formula	space group	case	theory	volume per atom [Å3/atom]	expt.
Hg5ZnSe3Te3	No. 156	-	r²SCAN	31.4	-
C5H5I3Zr	P21/m	at 1.5 GPa	r2SCAN+D3(BJ)	17.4	-
Mg2Sc2O5	No. 194	-	MACE-MPA-0 (machine-learned potential)	12.5	-
HI3	No. 11	-	LDA	32.0	-
Ag4HgGe2Te7	No. 9	-	MACE-MPA-0+D3(BJ) (machine-learned potential)	31.1	-
CsGeH	No. 11	-	GGA-PBEsol	26.8	-
Cs2UO2Cl4	No. 12	+1.5% biaxial strain in the (010) plane	r²SCAN	30.2	unstrained Cs2UO2Cl4 (C2/m): volume 28.58 Å³/atom (100 K, diffraction)
RbLiH2Br2Cl2	C2	-1.2% uniaxial strain along [010]	SevenNet-0 (machine-learned potential)	27.5	-
ScAuHg	No. 123	-	optB88-vdW	19.6	-
InN	F-43m	at 15 GPa	GGA-PBEsol	14.2	InN (P63mc) at ambient pressure: volume 15.39 Å³/atom (diffraction)
Na2ZnSiTe4	No. 82	at 2 GPa	r²SCAN	29.9	-
BaInP	No. 194	-	r²SCAN	30.1	-